Simulation summary

crystal, symmetry, measured, functional, remark, formation energy from the elements [eV/atom]
PtNi, Pmmn, "PtNi (P4/mmm): formation enthalpy -19 kJ/mol (298 K, calorimetry)", DFT-PBEsol, -, -0.04
ScCu3P2, "P-3m1, trigonal", -, DFT-HSE06, -, -0.61
SnMo2S5Te, "P3m1, trigonal", -, r2SCAN+D3(BJ), -, -0.57
TlFeCl6, "R-3, rhombohedral", -, DFT-r2SCAN, -, -0.89
PtPd2NiGe4, Pm, -, WC, doubtful: it includes the strain energy of another functional's geometry, -0.47
In2Al2NP3, P3m1, -, MS-B86bl, -, -0.18
Sb2AuTe4, "P3m1, trigonal", -, DFT (LDA), doubtful: it includes the strain energy of another functional's geometry, 0.11
WRh7, "Fm-3m, cubic", -, DFT-r2SCAN, -, -0.11
Nb3MnSi2Sn2, "P-6m2, hexagonal", -, DFT-HSE06, -, -0.14
CoCu8, I4/mmm, -, DFT-r2SCAN, doubtful: it includes the strain energy of another functional's geometry, 0.06
TiReS3Se, "R3m, rhombohedral", -, DFT (LDA), -, -0.91
As2Se3 (diarsenic triselenide), "P-3m1, trigonal", "As2Se3 (phase not stated): formation enthalpy -24.5 kcal/mol, or -0.212 eV/atom (298 K)", r2SCAN+D3(BJ), -, -0.10
InGa3PSb3, "Amm2, orthorhombic", -, DFT-r2SCAN, -, -0.26
RbCsSc2S4, "P-6m2, hexagonal", -, DFT-HSE06, -, -1.88
V12W2SiGe, "Fm-3, cubic", -, PET-OMat-S (machine-learned potential), -, -0.18
LuRh2Ni, "P4/mmm, tetragonal", -, DFT (LDA), doubtful: it includes the strain energy of another functional's geometry, -0.44